Computed values

marcasite-type ruthenium diantimonide by r2SCAN (remark: doubtful: it includes the strain energy of another functional's geometry) => energy of formation -0.29 eV per atom [experimental value: formation enthalpy = -50.4 kJ/mol (give or take 0.016, by direct synthesis calorimetry)]
SnSb2Se2Te2 (R3m, #160) by PET-MAD-S 1.6 (machine-learned potential) (remark: doubtful: it includes the strain energy of another functional's geometry) => energy of formation -0.24 eV per atom
Hf3ZrP4I4 (P3m1) by PBE+D3(BJ) => energy of formation -0.92 eV per atom
Hf2Pb4Sb2O13 (Imm2, #44) by PBEsol => energy of formation -2.08 eV per atom
MoWS2Se2 (Cm, #8) by MS2 (remark: doubtful: it includes the strain energy of another functional's geometry) => energy of formation -0.73 eV per atom
In8TeSeS6 (Cm, #8) by PBE => energy of formation -0.47 eV per atom
Al2InAs3 (Imm2, #44) by PET-OMat-S (machine-learned potential) => energy of formation -0.39 eV per atom
Si2CGe (R3m, #160) by PET-MAD-S 1.6 (machine-learned potential) => energy of formation 0.29 eV per atom
Al2SeS (R3m, #160), 2D form, 1L by PBE+D3(BJ) => energy of formation -0.73 eV per atom
ZrTa2N3 (P-62m, #189) by optB88-vdW (remark: doubtful: it includes the strain energy of another functional's geometry) => energy of formation -1.56 eV per atom
TiGeSi2N4O2 (P1, #1) by MACE-MPA-0 (machine-learned potential) => energy of formation -1.44 eV per atom
NiFe3Si2 (Amm2, #38) by PBE (remark: doubtful: it includes the strain energy of another functional's geometry) => energy of formation -0.26 eV per atom
Fe3CoNi8 (Pmmm) by PBE => energy of formation -0.08 eV per atom
Zn2MgSi3N6 (Cm, #8) by PET-OMAD-S+D3(BJ) (machine-learned potential) => energy of formation -0.82 eV per atom
InNa3 (I4/mmm, #139) by MACE-MPA-0 (machine-learned potential) (remark: doubtful: it relaxed to a cell whose proportions differ from the given one's by over 8%) => energy of formation -0.07 eV per atom
Zn4MgHgS4Se2 (Cm, #8) by PW91 (remark: doubtful: it includes the strain energy of another functional's geometry) => energy of formation -0.75 eV per atom
ZrSiO4 (zirconium(IV) silicate) (P2, #3) by r2SCAN (remark: doubtful: it includes the strain energy of another functional's geometry) => energy of formation -3.23 eV per atom [experimental value: ZrSiO4 (zircon, I41/amd): formation enthalpy = -2023.8 kJ/mol (298 K)]
InGaAl2O6 (R3) by MS2 (remark: doubtful: it includes the strain energy of another functional's geometry) => energy of formation -2.37 eV per atom
TiNbRu2 (P4/mmm) by PBE => energy of formation -0.48 eV per atom
Al2WHf3C2 (P3m1, #156) by PET-OMat-S (machine-learned potential) => energy of formation -0.58 eV per atom
PdNi7Ge4Si4 (Pm) by MACE-MPA-0 (machine-learned potential) => energy of formation -0.41 eV per atom
Cd2Pt5Pd7Li2 (I-42m, #121) by r2SCAN => energy of formation -0.30 eV per atom
AuCsO (I4/mmm, #139) by PBE+D3(BJ) => energy of formation -0.90 eV per atom
cubic FeVSb by r2SCAN (remark: doubtful: it includes the strain energy of another functional's geometry) => energy of formation -0.12 eV per atom